Simulation summary

Crystal; Space group; System; Theory; Result; experiment
LuAuGe; No. 186; -; DFT (PBEsol); "a-axis length 4.382 Å; c 7.020 Å; density ρ 12.65 g/cm^3; mean NN distance 2.707 Å"; a = 4.377, c = 7.117 Å (single crystal, 295 K, single-crystal X-ray diffraction)
LaYO3; No. 187; -; DFT (PBEsol); "a-axis length 6.116 Å; c 3.128 Å; density ρ 4.520 g/cm^3; mean NN distance 2.323 Å"; -
MgGeO3 ilmenite; -; at p = 8 GPa; DFT (PBEsol); "a-axis length 4.905 Å; c 13.51 Å; density ρ 5.131 g/cm^3; mean NN distance 1.879 Å; distance from germanium to the closest atom in its first coordination shell 1.852 Å; longest center-to-vertex distance in the Ge coordination polyhedron 1.944 Å"; "MgGeO3 (R-3) at ambient pressure: a = 4.938, c = 13.743 Å (diffraction); MgGeO3 (ilmenite, R-3) at ambient pressure: density 4.97 g/cm³"
Ru2RhPt; P4mm; -; DFT (PBEsol); "a-axis length 2.683 Å; c 7.660 Å; density ρ 15.06 g/cm^3; mean NN distance 2.647 Å"; -
TaVN2; No. 187; -; DFT (PBEsol); "a-axis length 2.838 Å; c 5.490 Å; density ρ 11.27 g/cm^3; mean NN distance 2.113 Å"; -
half-Heusler LiZnP; -; -; DFT (PBEsol); "a-axis length 5.674 Å; density ρ 3.756 g/cm^3; mean NN distance 2.457 Å"; a = 5.751 Å (powder, X-ray diffraction)
α′-Ag3In; -; -; DFT (PBEsol); "a-axis length 4.140 Å; density ρ 10.26 g/cm^3; mean NN distance 2.927 Å; distance from indium to the closest atom in its first coordination shell 2.927 Å; longest center-to-vertex distance in the In coordination polyhedron 2.927 Å"; a = 4.144 Å (diffraction)
B2AsSb; No. 115; at p = 4 GPa; DFT (PBEsol); "a-axis length 3.498 Å; c 4.971 Å; density ρ 5.960 g/cm^3; mean NN distance 2.118 Å; distance from antimony to the closest atom in its first coordination shell 2.206 Å; longest center-to-vertex distance in the Sb coordination polyhedron 2.206 Å"; -
cubic Li3Sb; -; uniaxial strain ∥ [111]: +1%; DFT (r2SCAN); "a-axis length 6.554 Å; density ρ 3.364 g/cm^3; mean NN distance 2.831 Å; distance from lithium to the closest atom in its first coordination shell 2.830 Å; longest center-to-vertex distance in the Li coordination polyhedron 2.861 Å; strain averaged over the two transverse directions 0.007 %"; "unstrained Li3Sb (Fm-3m): a = 6.572 Å (powder); unstrained Li3Sb (β, Fm-3m): density 3.29 g/cm³"
HfZr2C2N; P3m1; -; DFT (PBEsol); "a-axis length 3.264 Å; c 7.999 Å; density ρ 8.976 g/cm^3; mean NN distance 2.285 Å"; -
Zn2SSe; No. 156; -0.8% (0001) biaxial strain; DFT (PBEsol); "a-axis length 3.844 Å; c 6.403 Å; density ρ 4.901 g/cm^3; mean NN distance 2.341 Å; distance from selenium to the closest atom in its first coordination shell 2.400 Å; longest center-to-vertex distance in the Se coordination polyhedron 2.440 Å"; -
NaCl-type SrS; -; uniaxial strain ∥ [111]: -1.2%; DFT (PBEsol); "a-axis length 5.967 Å; density ρ 3.743 g/cm^3; mean NN distance 2.983 Å; distance from strontium to the closest atom in its first coordination shell 2.983 Å; longest center-to-vertex distance in the Sr coordination polyhedron 2.983 Å; strain averaged over the two transverse directions 0.354 %"; "unstrained SrS (NaCl type, Fm-3m): density 3.7 g/cm³; unstrained SrS (cubic, Fm-3m): a = 6.02 Å"
Ti2Ga; No. 194; -; DFT (PBEsol); "a-axis length 4.475 Å; c 5.387 Å; density ρ 5.882 g/cm^3; mean NN distance 2.620 Å"; a = 4.514 Å (B8_2 (Ni2In type))
GaBPSb; No. 156; +4.5% (0001) biaxial strain; DFT (PBEsol); "a-axis length 3.905 Å; c 6.210 Å; density ρ 4.724 g/cm^3; mean NN distance 2.191 Å; distance from boron to the closest atom in its first coordination shell 1.994 Å; longest center-to-vertex distance in the B coordination polyhedron 1.994 Å"; -
half-Heusler YNiSb; -; at p = 3 GPa; DFT (PBEsol); "a-axis length 6.213 Å; density ρ 7.459 g/cm^3; mean NN distance 2.690 Å; distance from yttrium to the closest atom in its first coordination shell 2.690 Å; longest center-to-vertex distance in the Y coordination polyhedron 2.690 Å; (V − V0)/V0 -2.719 %"; YNiSb (F-43m) at ambient pressure: a = 6.312 Å (diffraction)
TiNi2Sn; No. 225; at p = 4 GPa; DFT (PBEsol); "a-axis length 5.995 Å; density ρ 8.756 g/cm^3; mean NN distance 2.596 Å; distance from tin to the closest atom in its first coordination shell 2.596 Å; longest center-to-vertex distance in the Sn coordination polyhedron 2.596 Å; (V − V0)/V0 -2.154 %"; TiNi2Sn (AlCu2Mn type, Fm-3m) at ambient pressure: a = 6.089 Å (powder), density 8.35 g/cm³ (powder, X-ray density)
Cu2O; Pn-3m; -; DFT (PBEsol); "a-axis length 4.232 Å; density ρ 6.272 g/cm^3; mean NN distance 1.832 Å; avg. distance from Cu to its 2 NNs 1.832 Å"; a = 4.27 Å (cuprite, 299 K), density 6.1 g/cm³ (cuprite, specific gravity)
InP; -; -; DFT (PBEsol); "a-axis length 5.879 Å; density ρ 4.765 g/cm^3; mean NN distance 2.546 Å; avg. distance from P to its 4 NNs 2.546 Å"; a = 5.86 Å (zinc blende, powder XRD), density 4.74 g/cm³
cubic BaF2; Fm-3m; -; DFT (PBEsol); "a-axis length 6.131 Å; density ρ 5.054 g/cm^3; mean NN distance 2.655 Å; avg. distance from F to its 4 NNs 2.655 Å"; a = 6.2 Å (cubic, 300 K), density 4.88 g/cm³ (fluorite, single crystal, theoretical (X-ray) density)
SrGaSnH; P3m1; +4.5% uniaxial strain along [0001]; DFT (r2SCAN); "a-axis length 4.426 Å; c 5.396 Å; density ρ 5.025 g/cm^3; mean NN distance 2.184 Å; distance from strontium to the closest atom in its first coordination shell 2.589 Å; longest center-to-vertex distance in the Sr coordination polyhedron 2.589 Å"; unstrained SrGaSnH (P3m1): a = 4.483, c = 5.191 Å (diffraction)
rock-salt SrO; -; -; DFT (PBEsol); "a-axis length 5.134 Å; density ρ 5.086 g/cm^3; mean NN distance 2.567 Å; distance from oxygen to the closest atom in its first coordination shell 2.567 Å; longest center-to-vertex distance in the O coordination polyhedron 2.567 Å"; a = 5.16 Å (rocksalt, 298 K), density 5.009 g/cm³ (rock salt, polycrystal)
Hf2TiN3; No. 139; -; DFT (PBEsol); "a-axis length 3.124 Å; c 13.26 Å; density ρ 11.47 g/cm^3; mean NN distance 2.167 Å"; -
CaF2-type CoSi2; -; -; DFT (PBEsol); "a-axis length 5.312 Å; density ρ 5.101 g/cm^3; mean NN distance 2.300 Å"; a = 5.365 Å (fluorite, 298 K), density 4.9 g/cm³ (300 K)
AlN; -; -1% (0001) biaxial strain; DFT (PBEsol); "a-axis length 3.082 Å; c 5.012 Å; density ρ 3.303 g/cm^3; mean NN distance 1.880 Å; distance from aluminum to the closest atom in its first coordination shell 1.880 Å; longest center-to-vertex distance in the Al coordination polyhedron 1.899 Å"; "unstrained AlN (hP4, P63mc): a = 3.11 Å; unstrained AlN (hexagonal, P63mc): density 3.25 g/cm³ (293 K)"